According to r2SCAN meta-GGA, a (0001) slab of ZrTe (zirconium monotelluride) (space group R3̄m, rhombohedral) has a γ_surf of 0.07 J/m^2. According to DFT (PBEsol), a (131) slab of VPtB₃ (space group Cmcm, orthorhombic) has a γ_surf of 1.44 J/m^2. At the DFT (PBEsol) level, CdSnF4 (space group C2/c) shows a rigidity modulus of 19 GPa and an E of 49 GPa. According to HSE06+D3, Pb₄Sb₅AsO₁₈Br₂ (space group P3, trigonal) has a calculated E_g^dir of 3.13 eV, a calculated band gap with SOC of 2.62 eV, a ρ_calc of 6.72 g cm⁻³ and a formation energy with respect to competing phases of 37 meV atom⁻¹. According to r2SCAN meta-GGA, V4O9 (space group C2/m) has a volume of 11.4 Å³ per atom. As measured, V4O9 (Pnma) has a volume of 11.76 Å³/atom (diffraction). At the RPBE level, a (110) slab of L10 PdHg shows an OH adsorption energy (RPBE) of 1.00 eV. According to the study of a defect (r2SCAN, against HSE06's band edges, with one trapped carrier's self-interaction removed), Naᵢ in ordered Ga₀.₂Al₀.₈N (space group I4̄, tetragonal) has a defect formation energy (DFE) with E_F at the center of the band gap, under defect-favoring growth conditions of 5.04 eV and a mid-gap formation enthalpy ΔH_f of the Na interstitial (Δμ_Na = 0 relative to the element) of 4.90 eV. At the r2SCAN meta-GGA level, Na₂GaF₅ (space group Cmcm, orthorhombic) shows a single-particle level of the hole polaron measured from the VBM of 5.20 eV and a hole self-trapping energy of 2.11 eV.